Simulation summary

In1 O4 Ta1 (Pbcn) / r2SCAN / bulk modulus B 219 GPa [experiment: In1 O4 Ta1 (wolframite, P2/c): bulk modulus 179 GPa]
Au1 Pd7 (Fm-3m), (111) slab / r2SCAN / surface formation energy 1.47 J m⁻²
Ca1 Pt5 (P6/mmm) / r2SCAN / formation energy from the elements -0.59 eV per atom
α2-Ti3Al / PBEsol / net magnetization 0.00 Bohr magnetons per atom
Nd1 Rb1 S2 (R-3m), (10-14) slab / r2SCAN / surface formation energy 0.39 J m⁻²
Ge2 In2 O7 (Fd-3m) / HSE06 / formation energy from the elements -1.66 eV per atom
As3 Ge3 Rb1 (Pnma), atoms: as cut / G0W0 from r2SCAN / calculated QP gap at the G0W0 level 1.36 eV
C3 Ga1 Hf4 (P63/mmc), neutral Ga vacancy / r2SCAN / M_tot(with vacancy) − M_tot(pristine) 0.00 μB
O48 Sc7 Ta1 W12 (P1) / r2SCAN / bulk modulus B 38 GPa
BeCdGe2P4 (I-4) / TASK / calculated energy difference ΔEg between the smallest direct and fundamental band gaps in TASK 0.31 eV
Ca2 Fe1 O4 (Cmce) / r2SCAN+U (remark: the magnetic order is undecided) / maximum on-site magnetic moment 3.44 μB / magnetisation μ0M 0.56 T / magnitude of the spin polarisation of the Fermi-level density of states 100 % / energetic preference for ferromagnetism over the lowest-lying alternative ordering 2 meV per magnetic atom
sarcopside Fe3(PO4)2, (100) slab / r2SCAN / surface formation energy 0.51 J m⁻²
α-NdB3O6 / the study of doping limits (r2SCAN, against HSE06's band edges) / n-type pinning energy below the CBM 2.31 eV / p-type doping limit above the VBM 1.21 eV
Ag2 Hg1 S3 Se1 Si1 (Pc), (010) slab / r2SCAN+rVV10 / IP 5.82 eV
4H-SiC, substitutional S impurity at the Si site / the study of a defect (r2SCAN, against HSE06's band edges) / defect formation energy for a midgap Fermi level, minimized over the allowed atomic chemical potentials 4.85 eV / ΔHf of the defect at EF = E_VBM + Eg/2 on its energetically preferred site, in its most favorable growth limit 4.85 eV
LiNi2Ru2CuSi2 (P-4m2) / r2SCAN / mean atomic volume 11.4 Å³ per atom
B5 Ir2 Pt1 Ru2 (Imm2), (010) slab / RPBE (remark: on the PtB side of (010), next to B, Ir and Pt) / dissociative adsorption barrier of gas-phase N2 (RPBE) 2.63 eV / DFT-RPBE transition state energy for dissociative chemisorption of N2 2.631 eV / RPBE dissociative adsorption energy of N2 (adjacent fragments) 2.01 eV
Ga7 Te10 (R32), substitutional Ni impurity at the Ga site / r2SCAN+rVV10, against HSE06's band edges / donor ionization energy ΔED from the conduction band edge 1.31 eV / EA − EV 0.97 eV / energy separation between the deepest defect level and the nearest band edge 0.62 eV / defect luminescence band maximum 0.57 eV / classical capture barrier height in the configuration coordinate diagram 0.21 eV
SrPd2Ga5 (Immm) / r2SCAN / mean atomic volume 18.8 Å³ per atom
Sr16HfSn15O48 (I4/m) / HSE06 / mean atomic volume 13.2 Å³ per atom
In1 Tc1 Zr2 (Fm-3m) / r2SCAN / modulus of rigidity 39 GPa / Young's modulus 106 GPa
Al3 C1 Ta5 (P63/mcm) / LDA / mean atomic volume 14.9 Å³ per atom
Ag3 Sb1 Te4 (I-42m) / HSE06 / calculated lowest direct bandgap 0.12 eV / calculated SOC-corrected band gap 0.00 eV
diamond-cubic Ge / r2SCANh / mean atomic volume 22.6 Å³ per atom [experiment: volume 22.64 Å³/atom (298 K, diffraction)]
La3In5O12 (Ia-3d) / HSE06 / calculated energy band gap 3.71 eV
MgSn3Br8 (R-3m) / r2SCAN+rVV10 / mean atomic volume 31.7 Å³ per atom
Ho1 In6 Ni4 (I-42m) / r2SCAN (remark: 4f moments left out) / net magnetization 0.00 Bohr magnetons per atom
ordered Mg0.5Hg0.5Te (I-42d) / G0W0 with spin-orbit coupling / calculated energy band gap 1.61 eV
Cu2AlS3 (Cc) / r2SCAN+rVV10 / density 3.87 g/cm^3 / energy above the convex hull of competing phases 4 meV atom⁻¹ / E_coh per atom 4.28 eV per atom / electronic DOS g(EF) 0.55 per eV per atom
Ag1 Ga1 Hg2 Se4 (I-42m), (102) slab / r2SCAN (remark: on (102), C next to Ga, H to Se) / energy of dissociatively adsorbed CH4 with adjacent fragments, using the r²SCAN functional 0.30 eV
In7 Te10 (R32), Mg interstitial / r2SCAN+rVV10, against HSE06's band edges / donor ionization energy ΔED from the conduction band edge 1.01 eV / energy separation between the deepest defect level and the nearest band edge 0.71 eV
Al1 C3 Ta4 (P63/mmc), compare: mixture / RPBE / volume V from the Hammer–Hansen–Nørskov functional (RPBE) 13.10 Å³ per atom / RPBE enthalpy of formation ΔHf at 0 K -0.555 eV per atom [experiment: volume 12.64 Å³/atom (293 K, diffraction)]